DFT results

Crystal	Space group	Theory	Result	expt.
triclinic LiZn7V7O24(SO4)	P1	DFT (PBEsol)	formation enthalpy -2.01 eV/atom	-
famatinite-type InGa3N4	-	r²SCAN+rVV10	calculated energy band gap 1.38 eV	In0.25Ga0.75N (alloy, wurtzite, P63mc): band gap = 2.71 eV (film, spectroscopic ellipsometry)